Simulation summary

crystal  space group  system  method  remark  result  experiment
BaZrO3 (barium zirconate)  I4/mcm  calcium atom occupying a zirconium lattice site, 25% Ca  HSE06  -  calculated max. energy gap near EF 4.177 eV; calculated energy separation between the highest filled and lowest empty states 0.000 eV; net μ_spin per cell 2 μ_B; maximum atom-resolved spin moment 0.482 μ_B  undoped BaZrO3 (cubic perovskite, Pm-3m): band gap = 5.3 eV
LiNbO3-type zinc metastannate  R3c  germanium atom occupying a tin lattice site, 1 in 8  evGW@r2SCAN  -  calculated max. energy gap near EF 3.608 eV; calculated energy separation between the highest filled and lowest empty states 3.608 eV  undoped ZnSnO3 (R3c): band gap = 3.4 eV
As2O3  -  sheet  HLE17  -  calculated max. energy gap near EF 4.620 eV; calculated energy separation between the highest filled and lowest empty states 4.620 eV  -
MgLa2GeO6  R-3  Ta substituting for Mg, 1 in 4  HSE06  -  calculated max. energy gap near EF 3.710 eV; calculated energy separation between the highest filled and lowest empty states 1.779 eV; net μ_spin per cell 3 μ_B; maximum atom-resolved spin moment 1.226 μ_B  -
Hf5S8Se2  -  neutral Se-on-S antisite (site 2 of 4) in a sheet, 30-atom cell  HSE06  -  calculated max. energy gap near EF 1.799 eV; calculated energy separation between the highest filled and lowest empty states 1.799 eV  -
BiMoF6  R-3  antimony atom occupying a bismuth lattice site, 1 in 4  HSE06  doubtful: it relaxed to a cell whose proportions differ from the given one's by over 8%  calculated max. energy gap near EF 3.587 eV; calculated energy separation between the highest filled and lowest empty states 3.587 eV; net μ_spin per cell 12 μ_B; maximum atom-resolved spin moment 2.017 μ_B  -
Sn4PtS10  P-3m1  -  r2SCAN+rVV10  -  calculated max. energy gap near EF 1.070 eV; calculated energy separation between the highest filled and lowest empty states 1.070 eV  -
β-indium monoselenide  P63/mmc  -  PBEsol  -  calculated max. energy gap near EF 0.334 eV; calculated energy separation between the highest filled and lowest empty states 0.334 eV  band gap = 1.34 eV (as the energy of the lowest free exciton, at 17 K, by optical absorption, on a single crystal)